Simulation summary

crystal & space group & theory & remark & formation enthalpy [eV per atom] & experiment \\
\hline
lead germanate & P3 & HSE06, corrected for spin-orbit coupling & - & -1.34 & - \\
PdCrO2 & R-3m & PBE+U & - & -1.66 & - \\
C15 ScIr2 & - & MS2 & - & -0.72 & formation enthalpy = -199 kJ/mol (by direct synthesis calorimetry) \\
magnetite (ferroferric oxide) & - & GGA-PBE & - & -1.26 & formation enthalpy = -1118.4 kJ/mol \\
AgTe & Pnma & revPBE & it relaxed far from the starting structure & -0.06 & - \\
mullite-type Bi2Fe4O9 & - & revPBE+D3 & D3 may have made this false & -1.24 & - \\
Na2Be4(B2O5)(BO3)2 & P1 & revPBE+D3 & - & -2.41 & - \\
alpha-VIr & Cmmm & DFT-LDA & - & -0.53 & - \\
clathrate-I Ba4Cu3Ge20 & - & rVV10 & - & -0.29 & - \\
Na2SrGeS4 & R3c & r²SCAN & - & -1.39 & - \\
NbMn2 & P63/mmc & optB88-vdW & - & -0.18 & formation enthalpy = -45.04 kJ/mol, or -0.1556 eV/atom (C14 Laves, MgZn2-type, 298 K, drop isoperibolic calorimetry in Ni bath) \\
Rb3Sb2Br9 & P-3m1 & revPBE+D3 & - & -1.18 & - \\